Simulation summary

compound & space group & system & functional & remark & result & experimental value \\
\hline
Cu2Br3 & R-3c & - & PBE+D4 & doubtful: it includes the strain energy of another functional's geometry & formation energy per atom -0.42 eV atom⁻¹ & - \\
layered LiTiO2 & R-3m & - & DFT-PBE & - & D(EF) 0.380 states/eV per atom; mean magnitude of the group velocity on the Fermi surface 4.461 10⁵ m/s & - \\
zinc selenide (ZnSe) & - & - & PET-OMAD-S (machine-learned potential) & - & mean atomic volume 22.4 Å³ per atom & volume = 22.55 Å³/atom (diffraction) \\
GeScSbSe4 & I-4m2 & ε_[001] = +1.2%, uniaxial & DFT-PBEsol & - & average transverse strain -0.074 % & - \\
SiGe & R-3m & ε_[11-20] = +1%, uniaxial & GFN1-xTB (tight binding) & - & E(ε) − E(0) 0.712 meV/atom; tension-positive uniaxial stress 1.002 GPa & - \\
NdAlSi & I4_1md & under biaxial strain of +1.5% in the (001) plane & PET-OMat-S (machine-learned potential) & - & E(ε) − E(0) 4.270 meV/atom; direction-averaged in-plane stress σip (positive for tension) 2.051 GPa & - \\
HZO (HfZrO4) & P-4m2 & ε_[110] = +0.8%, uniaxial & DFT (LDA) & - & mean atomic volume 10.7 Å³ per atom & - \\
Ir4GeSi3 & R3 & - & MACE-MPA-0 (machine-learned potential) & - & mean atomic volume 13.6 Å³ per atom & - \\
ZnBi & Pbca & under biaxial strain of +1.5% in the (001) plane & DFT-PBEsol & - & unit-cell edge length a 6.474 Å; cell length b 8.065 Å; lattice parameter c 8.179 Å; density ρ 8.534 g/cc; average nearest-neighbor distance 2.695 Å; minimum distance from Bi to its nearest neighbors 2.741 Å & - \\
Ag2In & R-3m & - & PET-OMAD-S (machine-learned potential) & - & mean atomic volume 18.7 Å³ per atom & - \\
Li4CaSe2I2 & P4/mmm & at the lattice parameters of Li4SrSe2I2 & DFT-PBEsol & - & calculated VBM–CBM gap 2.41 eV & - \\
V2NbCN2 & Pm & - & rVV10 & - & formation energy per atom -0.75 eV atom⁻¹ & - \\
CdZn3O4 & P3m1 & - & DFT-PBEsol & - & formation energy per atom -1.34 eV atom⁻¹ & - \\
murashkoite (iron monophosphide) & - & under biaxial strain of -1% in the (010) plane & DFT-PBEsol & - & largest on-site spin moment 0.663 μB & unstrained FeP (Pnma): ordered moment = 0.4 μB (for Fe, roughly, by neutron diffraction) \\
AgTaO3 & R-3c & - & MACE-MPA-0 (machine-learned potential) & - & highest zone-center phonon frequency of the computed cell 886.8 1/cm & - \\
RbBH8O7 & P-1 & - & PBE+D3(BJ) & doubtful & average electron effective mass 2.29 m0 & - \\
ScGe2SbTe5 & P3m1 & - & rev-vdW-DF2 & doubtful & average electron effective mass 0.26 m0 & - \\
FeCoPdNi & Pmmm & - & DFT-PBEsol & - & mean atomic volume 11.8 Å³ per atom & - \\
ThCr2Si2-type BaPd2As2 & I4/mmm & at the lattice parameters of BaNi2As2 & DFT-PBE & - & D(EF) 0.866 states/eV per atom & - \\
Zr3Si3N8 & R-3m & - & DFT-PBEsol & - & DOS within ~0.4 eV of EF 0.091 states/eV per atom & - \\
SrBiO2I & Cmcm & under biaxial strain of -0.5% in the (010) plane & SevenNet-0 (machine-learned potential) & - & mean atomic volume 24.0 Å³ per atom & unstrained SrBiO2I (Cmcm): volume = 22.80 Å³/atom (diffraction) \\
Ti3Nb3Al2C4 & P3m1 & - & WC & doubtful: it includes the strain energy of another functional's geometry & formation energy per atom -0.77 eV atom⁻¹ & - \\
In6Se5S & - & ultrathin sheet, uniaxial strain of -2% parallel to the shortest primitive vector & r2SCAN+D3(BJ) & - & calculated direct band gap 2.269 eV & - \\
lithium disulfide (LiS) & P6_3/mmc & - & WC & - & calculated direct band gap 1.015 eV & - \\
Al3PAs2 & I-4m2 & ε_[100] = +2.25%, uniaxial & DFT (LDA) & - & mean atomic volume 21.9 Å³ per atom & - \\
stage-1 LiC6 & - & under biaxial strain of +1.5% in the (0001) plane & DFT-PBEsol & - & strain along the (0001) plane normal -0.137 % & - \\
BAlSb2 & R3m & -1% biaxial strain in the (0001) plane & MACE-MPA-0 (machine-learned potential) & - & E(ε) − E(0) 1.180 meV/atom; direction-averaged in-plane stress σip (positive for tension) -0.782 GPa & - \\
KCO2 & Pbam & +1.5% [010]/[001] shear strain & DFT-PBE & - & E(ε) − E(0) 0.056 meV/atom; shear stress 0.078 GPa & - \\
Ti2AgCu & P4mm & under biaxial strain of +1.5% in the (001) plane & DFT-PBE & - & strain along the (001) plane normal -1.856 % & - \\
BaCuTiO4 & I4mm & at 2 GPa & DFT-PBEsol & - & DOS within ~0.2 eV of EF 0.092 states/eV per atom & - \\
AlBN2 & Pmm2 & at a pressure of 1.5 GPa & GLLB-SC & - & average electron effective mass 0.48 m0 & - \\
BaPtSi & P2_13 & - & PET-OMat-S (machine-learned potential) & - & mean atomic volume 25.4 Å³ per atom & - \\